First-principles data

| compound | space group | case | method | remark | result | measured |
|---|---|---|---|---|---|---|
| Au2 Nb1(001) surface | I4/mmm, no. 139 | d_slab = 12.1 Å | r²SCAN | - | vacuum work function 4.3 eV | - |
| Ga1 In3 P4(100) surface | I4̄2m, no. 121 | d_slab = 8.7 Å | MS-PBEl | - | calculated lowest direct bandgap 1.291 eV | In0.75Ga0.25P (P63mc): band gap = 1.6 eV (nanostructure, 10 K, photoluminescence assigned to band-to-band emission) |
| Au2 Ba5 Rh1 | Pbam, no. 55 | neutral V_{Rh}, 32-atom cell, chemical potentials of the pure elements | GGA-PBEsol | - | ΔE_f 0.7 eV | - |
| Fe4Pt5 | I4/mmm | (110) surface, 5.7 Å film | PBEsol+DMFT | - | calculated energy gap 0.0 eV | - |
| Mg3CdO4 | Pmn21 | Sb substituting for Mg (site 1 of 2), 1 in 12 | r²SCAN-L | doubtful: it includes the strain energy of another functional's geometry | substitution energy 5.6 eV | - |
| NaCl-type gadolinium bismuthide | - | - | WC | doubtful | average v_F 3.630 10⁵ m/s | - |
| C3 Mo1 Si1 Ti1 | P3m1, no. 156 | Ge_{C} (site 1 of 6), site fraction 1/18 | r²SCAN | - | lattice constant a 3.294 Å; unit-cell edge length c 15.97 Å; average bond length at the dopant site (4 nearest neighbors) 2.425 Å; volumetric strain based on volume per atom 3.387 % | - |
| H2 I1 Rb1 Se1 | Pmma, no. 51 | - | r²SCAN+D3(BJ) | - | calculated largest E_g near the Fermi energy 4.124 eV; calculated energy of the lowest unoccupied state relative to the highest occupied state 4.124 eV | - |